revPBE run on CMgNi3 (Pm-3m) finished: V/N = 11 Å3/atom
r2SCAN+D3 run on Sr2Si5N8 (Pmn21) finished: formation enthalpy = -1.5 eV per atom
revPBE+D3 run on MnP-type chromium arsenide finished: V/N = 14 Å3/atom; vs observed: volume 15.57 Å³/atom (diffraction)
HSEsol run on Hg3Se4Tl2 (C2/c) finished: V/N = 28 Å3/atom; vs observed: volume 27.26 Å³/atom (293 K, diffraction)
revPBE+D3 run on fluorite-type titanium hydride finished: V/N = 7 Å3/atom; vs observed: volume 7.42 Å³/atom (diffraction)
rVV10 run on rubidium hexaiodotellurate (Fm-3m) finished: cell parameter a = 11.647 Å
PBE0 run on rock-salt CoO (Fm-3m) finished: cell parameter a = 4.250 Å; vs observed: a = 4.27 Å (fcc lattice)
rVV10 run on BaSn5 (P6/mmm) finished: cell parameter a = 5.485 Å, unit-cell parameter c = 7.242 Å; vs observed: a = 5.37, c = 7.097 Å (hexagonal, single crystal, 300 K, single-crystal X-ray diffraction)
rVV10 run on Mg10Si3O14(OH)4 (Pnn2) finished: incompressibility = 140 GPa; vs observed: Mg10Si3O14(OH)4 (superhydrous phase B, Pnnm): bulk modulus 132.2 GPa (300 K, Birch-Murnaghan fit, pressure derivative fixed at 5.8, in situ X-ray diffraction)
B3LYP run on cubic double perovskite Ba2O6TaYb (remark: of the electrons alone, at long wavelengths) finished: refractive index = 2.02, birefringence Δn = 0.000
HSE06+D3 run on α-ZrSi (Pnma) finished: cell parameter a = 6.864 Å, unit-cell parameter b = 3.736 Å, unit-cell parameter c = 5.222 Å; vs observed: a = 6.993, b = 3.784, c = 5.3 Å (powder, Debye-Scherrer XRD, on the paper's own axes)
vdW-DF3-opt2 run on Ag2Cs2S4Ti (P4_2/mcm) finished: formation enthalpy = -1.1 eV per atom